We ran GGA-PBEsol on ZnHgSe2 in Cmmm and found that its volume is 27 Å³ per atom.
We ran PET-OMat-S (machine-learned potential) on CoCuAl2 in Fm-3m and found that its volume is 12 Å³ per atom.
We ran PET-MAD-S 1.6 (machine-learned potential) on SrLaAg2Pb2 in P-3m1 and found that its shear modulus (Hill average) is 25.19 GPa, its Young's modulus (Hill average) is 64.16 GPa, its elastic constant C11 is 97.26 GPa, its elastic constant C12 is 30.67 GPa, its elastic constant C13 is 31.44 GPa and its elastic constant C33 is 56.96 GPa.
We ran r²SCAN+D3(BJ) on antiperovskite Li3SeF and found that its formation energy is -2.1 eV per atom.
We ran HSE on LaAuSe2 in Pnnm (biaxial ε_∥ = -4.5%, (010) plane) and found that its longest distance from La to its first shell of neighbours is 3.073 Å and its strain normal to the (010) plane is 5.900 %.
We ran GGA-PBEsol on GaAl3As4 in R3m (remark: without LO-TO splitting) and found that its highest zone-center phonon is 376 cm⁻¹.
When MnGa4 in Im-3m is calculated with HISS, the volume is 18 Å³ per atom.
When BaAsO3 in R3m is calculated with HSE (remark: without LO-TO splitting), the highest zone-center phonon is 845 cm⁻¹.
We ran r²SCAN+rVV10 on HfSn2Se6 in C2/m (remark: doubtful: it includes the strain energy of another functional's geometry) and found that its formation energy is -0.8 eV per atom.
We ran optB88-vdW on TlSe-type KInS2 and found that its volume is 26 Å³ per atom. In the lab, KInS2 (C2/c) shows a volume of 27.91 Å³/atom (diffraction).
When Cu3Au-type MnPt3 is calculated with LDA (VWN), the density of states within about 0.2 eV of the Fermi level is 0.876 states/eV per atom, the mean Fermi velocity is 3.833 10⁵ m/s, the spin polarisation near the Fermi level is 30.38 % and the largest spin moment on one atom is 3.699 μB. When it is measured, the ordered moment is 3.6 μB (for Mn, 77 K, neutron diffraction with magnetization).
When Rb2SCl6 in Fm-3m (+1% axial strain in the [111] direction) is calculated with r²SCAN, the static dielectric constant is 8.
When CdHg3Zn2Se6 in Cm is calculated with GGA-PBEsol, the formation energy is -0.4 eV per atom.
We ran WC on orthorhombic VIr and found that its density of states within about 0.2 eV of the Fermi level is 0.661 states/eV per atom and its mean Fermi velocity is 2.741 10⁵ m/s.
We ran MACE-MPA-0 (machine-learned potential) on In2Al3AsBi4 in R3m and found that its volume is 33 Å³ per atom.
When LuZrF6 in Fm-3m is calculated with r²SCAN, the volume is 19 Å³ per atom.
When BaCaZn2Sn2 in P-3m1 is calculated with HSE, the volume is 28 Å³ per atom.
We ran GGA-PBEsol on Zn5Si in P-62m and found that its density is 6.732 g/cm³, its mean distance to the nearest neighbour is 2.643 Å, its lattice constant a is 4.578 Å, its lattice constant c is 4.825 Å and its mean distance from the Zn site to its 12 nearest neighbours is 2.749 Å.
When Zr2AlN in R-3m (lattice parameters set to Zr2InN values) is calculated with WC, the density of states within about 0.2 eV of the Fermi level is 0.414 states/eV per atom and the mean Fermi velocity is 4.071 10⁵ m/s.
We ran PBEsol+D3(BJ) on BiSb3Se2Te4 in Pm and found that its energy of mixing from Sb2SeTe2 and Bi2SeTe2 in the R-3m structure is 1.858 meV/atom.
We ran LDA (VWN) on Fr2KYI6 in Fm-3m and found that its calculated smallest direct gap is 3.153 eV.
When LiAgGa2S4 in I-42m (+2.4% biaxial strain in the (001) plane, other dimensions held) is calculated with HSE, the calculated smallest direct gap is 2.349 eV, the energy relative to the unstrained cell is 9.558 meV/atom and the mean in-plane stress, positive in tension is 2.927 GPa.
We ran AM05 on La3FeSn in P4mm and found that its density of states within about 0.2 eV of the Fermi level is 0.558 states/eV per atom.
When Sr3GeO4 in Amm2 is calculated with GGA-PBEsol (remark: doubtful), the electron effective mass is 1.03 electron masses.